With SevenNet-l3i5 (machine-learned potential), we obtain for Vac_Si^0 (next to 1 Al and 3 Cd) in BaCdAlSi2 (P3m1, #156) (30-atom cell, from the pure elements) a formation energy of -0.13 eV. With HSE06@PBE, we obtain for Si substituting for As (site 1 of 2) in MgH4As2O8 (P-1) (1 in 4) a computed widest gap in the density of states around E_F of 4.378 eV, a computed occupied-unoccupied gap of 0.937 eV, a cell spin magnetic moment of 1 μ_B and a max. atomic spin moment m_s of 0.191 μ_B. Calculations on TiSiO4 (titanium orthosilicate) (P2, #3) with HSEsol yield a computed band gap of 5.76 eV. Calculations on Ru2ZnGe (P4/mmm, #123) with PET-OMat-S (machine-learned potential) yield a V/N of 13.9 Å^3/atom. Calculations on La substituting for Sr (site 1 of 2) in Sr3NbTi2O9 (P4/mmm) (1 in 6) with PBE yield a unit-cell parameter a of 3.989 angstrom, a lattice parameter c of 11.95 angstrom, an avg. dopant–NN distance (12 neighbors) of 2.781 angstrom and a relative change in mean atomic volume of 0.025 %. With PET-OMat-S (machine-learned potential), we obtain for a (010)-oriented Zr2NiZnAl2 surface (C2/m, #12) (3.8 Å film) an E_surf of 1.63 J m-2. Calculations on Mo2S3Se (P3m1, #156) with HSEsol yield a computed widest gap in the density of states around E_F of 1.200 eV and a computed occupied-unoccupied gap of 1.200 eV. In the lab, Mo2S3Se (alloy, P63/mmc) shows an optical gap of 1.79 eV (1 layer, photoluminescence). With PBE+D3(BJ), we obtain for Ga substituting for Mg in MgAl2SiO6 (P-3m1) (1 in 4) a unit-cell parameter a of 2.948 angstrom, a lattice parameter c of 13.48 angstrom, an avg. dopant–NN distance (6 neighbors) of 2.001 angstrom and a relative change in mean atomic volume of -0.204 %.